When the (100) surface of ordered Hf0.5Ti0.5O2 [#5] (d_slab = 9.7 Å) is calculated with HSE06 hybrid DFT, the computed lowest direct band-gap energy E_dir is 4.687 eV.
Measurements on bulk PbS0.5Se0.5 (alloy, Fm-3m) find a band gap of 0.33 eV (300 K). When the (110) surface of ordered PbS0.5Se0.5 [#123] (d_slab = 12.0 Å) is calculated with DFT (PBE), the computed lowest direct band-gap energy E_dir is 1.087 eV.
In the lab, bulk Cd0.5Zn0.5Se (alloy, F-43m) shows a band gap of 2.1 eV (experimental value quoted from Adachi's 2009 compilation). We ran DFT (PBE) on the (11-20) surface of ordered Cd0.5Zn0.5Se [#160] (d_slab = 4.1 Å) and found that its computed lowest direct band-gap energy E_dir is 2.121 eV.
When the (11-20) surface of ordered Ga0.5Al0.5As [#156] (d_slab = 6.0 Å) is calculated with HSE06@PBE, the computed lowest direct band-gap energy E_dir is 1.967 eV.